[r²SCAN+rVV10] RbReO₄ [#60]: bulk modulus = 21 GPa [measured: RbReO4 (I41/a): bulk modulus 19.5 GPa (synchrotron powder XRD in a diamond-anvil cell)]
[DFT (r2SCAN)] La₃CrRu₉Rh₂As₃₆ [#147]: bulk modulus = 132 GPa
[r²SCAN+rVV10] Ga₃Te₂Se [#63]: bulk modulus = 27 GPa
[r²SCAN+rVV10] OsInGa₂ [#136]: bulk modulus = 126 GPa
[r²SCAN+rVV10] Rb₄K₄Hg₃CdTe₄ [#99]: bulk modulus = 18 GPa
[DFT (r2SCAN)] BaSrHf2O6 [P4/mmm]: bulk modulus = 172 GPa
[r²SCAN+rVV10] (CO₂)(SO₂F₂) [#113]: bulk modulus = 11 GPa
[DFT (r2SCAN)] Ir [#194]: bulk modulus = 378 GPa [measured: Ir (fcc, Fm-3m): bulk modulus 358 GPa]
[r²SCAN+rVV10] (AsH3)(H2S)7(As4S4)4 [P1]: bulk modulus = 10 GPa
[DFT (PBEsol)] Mg₂HfTi₂CN₄ [#160]: bulk modulus = 212 GPa
[DFT (r2SCAN)] Ba₂SrNiNb₂O₉ [#164]: bulk modulus = 153 GPa
[DFT (r2SCAN)] KNa₃GeNb₂TeO₁₂ [#146]: bulk modulus = 86 GPa